First-principles data

compound  symmetry  system  method  remark  result  experiment
CaHf3S6  C2/m  (131) surface  GGA-PBEsol  -  work function 4.02 eV  -
InAs  R3m  temperature: 300, grain: 50  r²SCAN+rVV10  -  lattice thermal conductivity in its best direction at 300 K by the Boltzmann equation in r2SCAN 22.44 W/(m K); mean lattice thermal conductivity with one isotope of each element at 300 K by the Boltzmann equation in r2SCAN 21.75 W/(m K); share of the heat-carrying phonons' scattering that is by four-phonon collisions at 300 K by the Boltzmann equation in r2SCAN 27.2 %; free path beyond which half of the heat is carried at 300 K by the Boltzmann equation in r2SCAN 389.9 nm; lattice thermal conductivity along a at 300 K by the Boltzmann equation in r2SCAN 21.35 W/(m K); lattice thermal conductivity along b at 300 K by the Boltzmann equation in r2SCAN 21.35 W/(m K)  InAs (zincblende, F-43m): thermal conductivity = 27 W/(m K) (298 K)
NiPtO4  P2/m  no spin  r²SCAN+U  -  energy of formation -0.66 eV/atom  -
Rb4NaLu3Ta2O12  P21  -  r²SCANh  -  electronic permittivity 3.13; lowest optical vibration at Γ 20 cm⁻¹; highest vibration at Γ, with the longitudinal shift 728 cm⁻¹  -
tetragonal Ca₂ThGeMo₂O₁₂  I4₁/a  -  HSE  -  volume 12.9 Å³/atom  -
NiGe$_2$O$_5$  R3, no. 146  -  r²SCAN+U  -  density 4.98 g/cm³  -
NbAgO$_3$  C2/m, no. 12  (1 1 0) face  r²SCAN  -  ionization energy 7.06 eV  -
ordered SiTe$_{0.5}$S$_{0.5}$  P1, no. 1  temperature: 300  r²SCAN+rVV10  -  lattice thermal conductivity along c at 300 K by the Boltzmann equation in r2SCAN 0.94 W/(m K)  -
Mn$_2$NiSe$_4$  Fd-3m, no. 227  -  GGA-PBEsol  -  mean spin polarisation of a current that phonons alone scatter 34 %; largest spin polarisation along any direction of a current that phonons alone scatter 34 %; size of the mean spin polarisation of a current that phonons alone scatter 34 %; phonon-limited resistivity at 300 K along the best direction 52.53 μΩ cm  -
Ca$_2$OBr$_2$  Pnma, no. 62  -  r²SCAN  -  energy of formation -2.66 eV/atom  -
Ru$_6$Zr$_2$B  Fm-3m, no. 225  -  GGA-PBEsol  -  volume 14.1 Å³/atom  -
In$_2$CuNaTe$_4$  I-4, no. 82  -  r²SCAN  -  volume 34.0 Å³/atom  -
Ti$_4$Ni$_{15}$O$_{24}$  P-3m1, no. 164  -  Boltzmann equation in r²SCAN+U  without scattering by spins  ratio of the best direction's lattice thermal conductivity to the worst's at 300 K by the Boltzmann equation in r2SCAN+U 1.08; lattice thermal conductivity in its worst direction at 300 K by the Boltzmann equation in r2SCAN+U 14.69 W/(m K); mean lattice thermal conductivity at 300 K by the Boltzmann equation in r2SCAN+U 15.43 W/(m K)  -
Ta$_2$TiSbTe$_6$  Fmm2, no. 42  -  r²SCAN+rVV10  -  bulk modulus 98 GPa  -
LiMg3Zr4N8  P-4m2  -  r²SCAN  -  density 5.05 g/cm³; energy above competing phases 85 meV/atom; cohesive energy 5.71 eV/atom; states at Fermi level 0.24 per eV per atom  -
Al$_2$Ir$_4$CoMn  P4/mmm, no. 123  -  r²SCAN  -  volume 13.4 Å³/atom  -
Sn$_2$Rh$_3$Zr$_3$Li$_3$Si  Imm2, no. 44  -  r²SCAN+rVV10  -  energy of formation -0.83 eV/atom  -
Si4TeS2  Pmn21  -  HSE  -  calculated least direct gap 0.91 eV  -
Sc$_9$ZnN$_{10}$  P-3m1, no. 164  (01-17) face  r²SCAN  -  surface energy 1.31 J/m2  -
half-Heusler BiPdLa  -  (1 1 0) face  r²SCAN  -  surface energy 0.96 J/m2  -
V$_2$ThSrO$_8$  P2$_1$/c, no. 14  -  r²SCAN+U  -  density 5.72 g/cm³; energy above competing phases 9 meV/atom  -
Al$_3$ZnPd$_4$  I4/mmm, no. 139  -  r²SCAN  -  density 8.40 g/cm³; energy above competing phases 22 meV/atom; cohesive energy 4.40 eV/atom; states at Fermi level 0.32 per eV per atom  -
Ni$_3$LiO$_4$  Pm-3m, no. 221  double counting: following, bands: r2scan, kelvin: 600  r²SCAN+DMFT at 600 K, paramagnetic, with an assumed rate for phonons  -  resistivity at 600 K by DMFT 284 μΩ cm  -
GeTe  Pnma  -  HSE  -  calculated band gap 0.64 eV  GeTe (distorted rock salt, R3m): band gap = 0.6 eV
delafossite RhCuO$_2$  -  temperature: 300  r²SCAN+U  -  lattice thermal conductivity in its best direction at 300 K by the Boltzmann equation in r2SCAN+U 76.14 W/(m K); mean lattice thermal conductivity with one isotope of each element at 300 K by the Boltzmann equation in r2SCAN+U 75.33 W/(m K); share of the heat-carrying phonons' scattering that is by four-phonon collisions at 300 K by the Boltzmann equation in r2SCAN+U 21.1 %; free path beyond which half of the heat is carried at 300 K by the Boltzmann equation in r2SCAN+U 82.2 nm; lattice thermal conductivity along a at 300 K by the Boltzmann equation in r2SCAN+U 76.14 W/(m K); lattice thermal conductivity along b at 300 K by the Boltzmann equation in r2SCAN+U 76.14 W/(m K)  -
TiOS  I4/m  -  r²SCAN+rVV10, harmonic  -  lowest optical phonon at Γ (negative if imaginary) by r2SCAN 84 cm⁻¹; highest phonon at Γ without the LO shift by r2SCAN 636 cm⁻¹; lowest phonon among the waves that double the cell (negative if imaginary) by r2SCAN 45 cm⁻¹; most imaginary phonon (negative, or 0 if there is none) by r2SCAN 0 cm⁻¹; top of the phonon spectrum by r2SCAN 647 cm⁻¹; mean phonon frequency by r2SCAN 302 cm⁻¹  -
SnPb$_3$Ra$_4$  Pmm2, no. 25  -  r²SCAN with the coupling to phonons  -  Sommerfeld coefficient γ in r2SCAN 6.12 mJ/(mol K²)  -
Fe8OsBe6Si9  Cmmm  -  r²SCAN  -  bulk modulus 235 GPa  -
CaScTe2  R-3m  -  r²SCAN  -  root-mean-square Fermi velocity 4.78 10⁵ m/s; plasma frequency along a 3.79 eV; plasma frequency along b 3.79 eV; plasma frequency along c 2.75 eV  -
Zn$_2$MgCs$_2$Te$_4$  Ibam, no. 72  -  r²SCAN  -  density 4.72 g/cm³; energy above competing phases 6 meV/atom; cohesive energy 2.66 eV/atom  -
chalcopyrite MgGeSb$_2$  -  -  HSE  -  calculated band gap 1.00 eV  -
YB$_{12}$  Fm-3m, no. 225  -  r²SCAN  -  density 3.46 g/cm³; energy above competing phases -11 meV/atom; cohesive energy 6.30 eV/atom; states at Fermi level 0.07 per eV per atom  density = 3.43 g/cm³ (UB12 type, X-ray density)